We ran PBEsol on spinel ZnGa2O4 (Fd-3m) and found that its computed E_gap is 2.5 eV.
We ran HSE06@PBE on the (010) surface of GeSi2N4 (P21/m) (7.4 Å film) and found that its computed E_gap is 2.2 eV.
When Ga2PAs (P3m1) is calculated with r2SCAN, the computed E_gap is 1.3 eV. In the lab, GaP0.5As0.5 (alloy, F-43m) shows a band gap of 2.05 eV.
When the (11-20) surface of Si3GeSn2 (P3m1) (d_slab = 4.2 Å, hydrogen termination) is calculated with PBE, the computed E_gap is 2.0 eV.
We ran HSE06@PBE on a sheet of 2H-WS2 (P63/mmc) (3 layers) and found that its computed E_gap is 1.7 eV. As measured, WS2 (monolayer, P63/mmc) has an optical gap of 1.96 eV (monolayer, 300 K, photoluminescence).
We ran vdW-DF-C09 on the (110) surface of NbP (niobium monophosphide) (I41md) (d_slab = 8.2 Å) and found that its computed E_gap is 0.0 eV. Experiment gives bulk NbP (non-centrosymmetric tetragonal, I41md) a band gap of 0 eV (metallic, no gap).
We ran HSE03 on a sheet of ZrSnS2Se2 (Pm) (1 layer) and found that its computed E_gap is 0.2 eV.
We ran r2SCAN on the (110) surface of AuPdZn2 (Fm-3m) (d_slab = 4.4 Å) and found that its computed E_gap is 0.0 eV.
We ran PBEsol on the (101) surface of TlGaTe2 (thallium gallium ditelluride) (I4/mcm) (d_slab = 10.5 Å) and found that its computed E_gap is 0.5 eV. Measurements on bulk TlGaTe2 (I4/mcm) find a band gap of 1.2 eV (indirect).
We ran LDA on the (11-20) surface of Zn5S2Te3 (R3m) (d_slab = 6.1 Å) and found that its computed E_gap is 1.7 eV.
We ran LDA on BaSrHf2O6 (P4/mmm) and found that its computed E_gap is 3.5 eV.
When LuAl3O6 (Cm) is calculated with HSE06@PBE, the computed E_gap is 5.9 eV.
When ZrS (zirconium monosulfide) (P63/mmc) is calculated with r2SCAN, the computed E_gap is 0.0 eV. In experiments on ZrS (NaCl type, Fm-3m), the band gap is 0 eV (a metal, no gap).
When Li2LuBiS4 (C2/m) is calculated with HSE06@PBE, the computed E_gap is 2.6 eV.
When Ca4Zr4S11O (P1) is calculated with HSE06@PBE, the computed E_gap is 2.5 eV.
When a 2D slab of 3R-zinc thioindate (1L) is calculated with r²SCAN+D3(BJ), the computed E_gap is 0.0 eV. In the lab, bulk ZnIn2S4 (R3m) shows a band gap of 2.99 eV (single crystal, 91 K, optical absorption).
When the (100) surface of MnP-type nickel monogermanide (d_slab = 10.5 Å) is calculated with LDA, the computed E_gap is 0.0 eV.
We ran r2SCAN on the (010) surface of Ga2Al2P3As (Cm) (d_slab = 7.9 Å) and found that its computed E_gap is 1.6 eV.
We ran HSE06@PBE on the (0001) surface of Y2O3 (R-3c) (10.1 Å film) and found that its computed E_gap is 3.8 eV. Experiment gives bulk Y2O3 (bixbyite, Ia-3) a band gap of 5.5 eV.
We ran HSE06@PBE on the (0001) surface of beta-Si3N4 (P63/m) (5.9 Å film) and found that its computed E_gap is 3.6 eV. When bulk Si3N4 (amorphous) is measured, the band gap is 5.0 eV (stoichiometric).
We ran PBE on the (010) surface of RuNi3N (C2/m) (d_slab = 5.9 Å) and found that its computed E_gap is 0.0 eV.
When a sheet of InTe is calculated with HSE06, the computed E_gap is 1.8 eV.
When a sheet of MnNiCl2Br2 (C2/m) (2 layers) is calculated with rVV10, the computed E_gap is 0.2 eV.
When the (110) surface of RuCoNiGe6 (Imm2) (d_slab = 6.6 Å) is calculated with rev-vdW-DF2, the computed E_gap is 0.0 eV.